DFT results

Within GFN1-xTB (tight binding), tetragonal Bi2PbTe4 in I-4m2 (remark: without LO-TO splitting) is found to have a highest-frequency Γ mode without LO–TO splitting of 156 cm-1.

Within GGA-PBEsol, tetragonal F4HgK2 in I4/mmm (remark: without LO-TO splitting) is found to have a highest-frequency Γ mode without LO–TO splitting of 389 cm-1.

Within GFN1-xTB (tight binding), trigonal ordered AlP0.5As0.5 in P3m1 (remark: without LO-TO splitting) is found to have a highest-frequency Γ mode without LO–TO splitting of 389 cm-1.

cubic Laves phase Pd2Sr was studied in PET-OMat-S (machine-learned potential) (remark: without LO-TO splitting), where its highest-frequency Γ mode without LO–TO splitting equals 198 cm-1.

cubic RuV in Pm-3m (constrained to the VFe lattice) was studied in PET-OMat-S (machine-learned potential) (remark: without LO-TO splitting), where its highest-frequency Γ mode without LO–TO splitting equals 215 cm-1.

trigonal La2S2Te in P-3m1 (constrained to the Nd2S2Te lattice) was studied in SevenNet-0 (machine-learned potential) (remark: without LO-TO splitting), where its highest-frequency Γ mode without LO–TO splitting equals 229 cm-1.

Within GGA-PBE, trigonal BiCdGeN in P3m1 (remark: without LO-TO splitting) is found to have a highest-frequency Γ mode without LO–TO splitting of 593 cm-1.

Within PET-OMat-S (machine-learned potential), cubic TaZn3 in Pm-3m (remark: without LO-TO splitting) is found to have a highest-frequency Γ mode without LO–TO splitting of 212 cm-1.

Within GGA-PBE, cubic ordered ZnSe0.75S0.25 in Pm-3m (remark: without LO-TO splitting) is found to have a highest-frequency Γ mode without LO–TO splitting of 177 cm-1.

Within GGA-PBE, SnPbZr2O6 in P4/mmm (remark: without LO-TO splitting) is found to have a highest-frequency Γ mode without LO–TO splitting of 726 cm-1.

A sheet of palladium ditelluride (under an in-plane biaxial strain of +1%) was studied in GGA-PBEsol (remark: without LO-TO splitting), where its highest-frequency Γ mode without LO–TO splitting equals 223 cm-1.

A sheet of Hf3S5Se (under an in-plane biaxial strain of +1.5%) was studied in GGA-PBEsol (remark: without LO-TO splitting), where its highest-frequency Γ mode without LO–TO splitting equals 310 cm-1.

Within SevenNet-0 (machine-learned potential), trigonal Bi2CaMg2 in P-3m1 ([11-20] axis strained uniaxially by -1.5%) (remark: without LO-TO splitting) is found to have a highest-frequency Γ mode without LO–TO splitting of 187 cm-1.

wurtzite AlN in P63mc (+1% uniaxial strain along [0001]) was studied in GGA-PBEsol (remark: without LO-TO splitting), where its highest-frequency Γ mode without LO–TO splitting equals 708 cm-1. Experiment gives AlN (F-43m) a highest zone-centre phonon of 646 cm⁻¹ (film, infrared spectroscopic ellipsometry).

monoclinic Al7As4P3 in C2 was studied in SevenNet-l3i5 (machine-learned potential) (remark: without LO-TO splitting), where its highest-frequency Γ mode without LO–TO splitting equals 412 cm-1.

beta-nickel monoaluminide (biaxially strained by +1% in the (001) plane) was studied in GGA-PBEsol (remark: without LO-TO splitting), where its highest-frequency Γ mode without LO–TO splitting equals 301 cm-1.

Within MACE-MPA-0 (machine-learned potential), Mn3Cu3CdAl5 in P4mm (remark: without LO-TO splitting) is found to have a highest-frequency Γ mode without LO–TO splitting of 301 cm-1.

Within r²SCAN, hexagonal MgTe3Zn2 in P6_3mc (remark: without LO-TO splitting) is found to have a highest-frequency Γ mode without LO–TO splitting of 295 cm-1.

Within LDA, orthorhombic ClPSc2 in Fmmm (remark: without LO-TO splitting) is found to have a highest-frequency Γ mode without LO–TO splitting of 361 cm-1.

Within GGA-PBEsol, hexagonal PbSe2Ta in P-6m2 ([11-20] axis strained uniaxially by -1%) (remark: without LO-TO splitting) is found to have a highest-frequency Γ mode without LO–TO splitting of 282 cm-1.

Within GFN1-xTB (tight binding), monoclinic CGe4 in C2/m (remark: without LO-TO splitting) is found to have a highest-frequency Γ mode without LO–TO splitting of 508 cm-1.

trigonal ordered Sc0.5Al0.5N in P3m1 (constrained to the GaAlN2 lattice) was studied in PET-OMAD-S (machine-learned potential) (remark: without LO-TO splitting), where its highest-frequency Γ mode without LO–TO splitting equals 775 cm-1.

Within r²SCAN, C15 CaPt2 in Fd-3m (remark: without LO-TO splitting) is found to have a highest-frequency Γ mode without LO–TO splitting of 222 cm-1.

tetragonal S2SeZn3 in I-4m2 was studied in GGA-PBEsol (remark: without LO-TO splitting), where its highest-frequency Γ mode without LO–TO splitting equals 321 cm-1.

orthorhombic O5VW in Amm2 was studied in PET-OMat-S (machine-learned potential) (remark: without LO-TO splitting), where its highest-frequency Γ mode without LO–TO splitting equals 846 cm-1.

Within GGA-PBEsol, monoclinic ordered AlP0.25As0.75 in Cm (constrained to the Ga4PAs3 lattice) (remark: without LO-TO splitting) is found to have a highest-frequency Γ mode without LO–TO splitting of 411 cm-1.

cubic BiCaFeO6Pb in F-43m was studied in MACE-MPA-0 (machine-learned potential) (remark: without LO-TO splitting), where its highest-frequency Γ mode without LO–TO splitting equals 643 cm-1.

Within PET-MAD-S 1.6 (machine-learned potential), monoclinic C2MoTa in C2/m (remark: without LO-TO splitting) is found to have a highest-frequency Γ mode without LO–TO splitting of 682 cm-1.

Within PET-OMat-S (machine-learned potential), FeMn2Ni in P2/m (remark: without LO-TO splitting) is found to have a highest-frequency Γ mode without LO–TO splitting of 277 cm-1.

cubic AgGa2Ti in Fm-3m was studied in GGA-PBE (remark: without LO-TO splitting), where its highest-frequency Γ mode without LO–TO splitting equals 190 cm-1.

Within SevenNet-l3i5 (machine-learned potential), cubic perovskite PbSnO3 in Pm-3m (at 6 GPa) (remark: without LO-TO splitting) is found to have a highest-frequency Γ mode without LO–TO splitting of 683 cm-1.

Within PET-MAD-S 1.6 (machine-learned potential), trigonal C2NbSi in P3m1 (remark: without LO-TO splitting) is found to have a highest-frequency Γ mode without LO–TO splitting of 826 cm-1.